Simulation summary

[r2SCAN meta-GGA] HfNiSi (Pnma): rigidity modulus = 115 GPa, tensile modulus = 285 GPa
[r2SCAN meta-GGA] tetragonal Rh2BeH2 (P4/mmm, no. 123): enthalpy of formation = -0.23 eV/atom
[r²SCAN+rVV10] cubic titanium monoxide (Pm-3m, no. 221): EFG asymmetry parameter η at Ti = 0.00, quadrupolar coupling constant C_Q for ⁴⁹Ti = 4.06 MHz
[r²SCAN+rVV10] vacancy-ordered double perovskite rubidium hexachlorozirconate (Fm-3m, no. 225): enthalpy of formation = -2.35 eV/atom
[PBE, from the optical spectrum] orthorhombic PtAlSi (Pnma, no. 62), wavelength: 633, thickness: 10: free-carrier plasma energy = 6.08 eV
[r²SCAN+D4] tetragonal Cd7Se6Br2 (P-4m2, no. 115): net spin moment = 0.00 μB/atom
[DFT (PBEsol)] cubic YPdCu4 (F-43m, no. 216): logarithmic average phonon frequency ω_log = 15.8 meV, λ × mean-squared phonon energy = 113 meV²
[r2SCAN meta-GGA] orthorhombic Mo2TcAl2Si4 (C222, no. 21): V/N = 13.6 Å³ per atom
[r2SCAN meta-GGA] orthorhombic YAsS (Pnma, no. 62): crystal density = 5.20 g cm⁻³, energy relative to competing phases = -54 meV atom⁻¹, cohesive energy per atom = 5.11 eV/atom, D(E_F) = 0.01 per eV per atom
[r2SCAN meta-GGA] trigonal Ba2Ni3 (P-3m1, no. 164): r.m.s. velocity on the Fermi surface = 3.21 10⁵ m/s, intermediate-to-minimum plasma frequency ratio = 1.5
[r2SCAN meta-GGA] rhombohedral molybdenum difluoride dioxide (R3, no. 146): low-frequency dielectric constant = 4.6
[r2SCAN meta-GGA] α-LiAlO2 (R-3m): enthalpy of formation = -2.97 eV/atom [experiment: LiAlO2 (P41212): formation enthalpy = -1188 kJ/mol (298.15 K, isoperibol solution calorimetry)]
[r2SCAN meta-GGA] hexagonal Ni3Sb (P63/mmc, no. 194): energy relative to competing phases = 43 meV atom⁻¹, D(E_F) = 0.80 per eV per atom
[r²SCAN, averaged at 300 K] tetragonal FeAuSe2 (I-42d, no. 122): average hole effective mass = 0.68 m₀
[HSE06 hybrid DFT] cubic polonium dioxide (Fm-3m, no. 225): V/N = 13.3 Å³ per atom [experiment: volume = 14.93 Å³/atom (diffraction)]
[r2SCAN meta-GGA] rhombohedral CaSiH (R-3m, no. 166): V/N = 17.8 Å³ per atom
[r2SCAN meta-GGA] cubic ZrPtGa (F-43m, no. 216): enthalpy of formation = -0.94 eV/atom
[r2SCAN meta-GGA] tetragonal MgIr2Al (P4/mmm, no. 123): electrical resistivity due to phonon scattering at 300 K in the direction of highest conductivity, calculated with r²SCAN = 2.09 μΩ·cm, ρ_max/ρ_min over crystal directions in r2SCAN = 1.09, ρ_ph(77 K) from Ziman's resistivity formula = 0.34 μΩ·cm, r2SCAN phonon-limited TCR at 300 K = 0.37 % per K, r2SCAN Drude scattering time τ at 300 K = 43.6 fs, plasma energy ħω_p (r2SCAN) = 7.23 eV
[DFT (PBEsol)] orthorhombic NaPd3Si2 (Imma, no. 74): theoretical band gap E_g = 0.00 eV
[r2SCAN meta-GGA] cubic tellurium trioxide (Fd-3m, no. 227): net spin moment = 0.00 μB/atom
[HSE06 hybrid DFT] RbCa2Ta3O10 (P4/mmm): net spin moment = 0.00 μB/atom
[r²SCAN+rVV10] Sr3As10P4 (P21/c): low-frequency dielectric constant = 14.5
[HSE06 hybrid DFT] Cs4BeSb2 (R-3m): theoretical lowest direct bandgap = 1.92 eV
[r²SCAN+rVV10] tetragonal PdSi3P4 (I-42m, no. 121): crystal density = 3.60 g cm⁻³, energy relative to competing phases = 34 meV atom⁻¹, cohesive energy per atom = 4.38 eV/atom
[r²SCAN+rVV10] hexagonal NaAuTe (P63/mmc, no. 194): crystal density = 7.47 g cm⁻³, energy relative to competing phases = 18 meV atom⁻¹, cohesive energy per atom = 3.05 eV/atom, D(E_F) = 0.03 per eV per atom
[r2SCAN meta-GGA] cubic Tl4Al3Ge3O12Br (P-43n, no. 218): crystal density = 5.16 g cm⁻³, energy relative to competing phases = 26 meV atom⁻¹, cohesive energy per atom = 4.90 eV/atom
[r2SCAN meta-GGA] PtAuZn2 (P4/mmm): V/N = 14.9 Å³ per atom
[r²SCAN+rVV10] Cs2CaGeBr6 (P63mc): enthalpy of formation = -1.72 eV/atom
[r2SCAN meta-GGA] tetragonal Rb2Tl2I5Br3 (P4mm, no. 99): net spin moment = 0.00 μB/atom
[r2SCAN meta-GGA] hexagonal RuBe2 (P-62m, no. 189): crystal density = 6.94 g cm⁻³, cohesive energy per atom = 5.06 eV/atom, D(E_F) = 0.099 per eV per atom
[r²SCAN+rVV10] rhombohedral NaSeH (R3m, no. 160): m_h* along the heaviest direction = 1.87 m₀, separation ΔE between the top valence band and the next lower band at the hole band edge = 0.00 eV, minimum energy separation to the next conduction band for states near the CBM = 3.41 eV, minimum VB1–VB2 splitting over states near the VBM = 0.00 eV, magnitude of the exchange splitting of the conduction band edge = 0.00 eV, magnitude of the exchange splitting of the valence band edge = 0.00 eV
[r2SCAN meta-GGA] hexagonal ScRuAs (P-62m, no. 189): enthalpy of formation = -1.06 eV/atom